Calculated properties

| compound | symmetry | functional | result | observed |
|---|---|---|---|---|
| Hg2Zn2SeS2Te | Pm, No. 6 | r2SCAN | highest Γ-point phonon frequency of the simulation cell 287.9 cm-1 | - |
| KCaCO3F | P-6m2 | SevenNet-0 (machine-learned potential) | volume per atom 15 Å3/atom | volume 14.32 Å³/atom (293 K, diffraction) |